a hybrid's calculation of manganese's light (HSE06 ΔSCF on r²SCAN+U's structure, scaled to measurement) run on Mg(HSeO3)2 (P21/c) finished: energy of Mn²⁺'s emission = 1.501 eV
r²SCAN+rVV10 run on TlAuBr4 (C2/c), (11-3) surface finished: surface energy = 0.2 J/m²
HSE06 run on ordered CdTe0.5S0.5 (P-4m2) finished: computed least direct gap = 1.38 eV
the study of adsorption in BEEF-vdW (on RPBE's structures) run on Sc3TaN4 (Cmmm), (201) surface finished: spread of the adsorption energy of O over BEEF-vdW's ensemble = 0.42 eV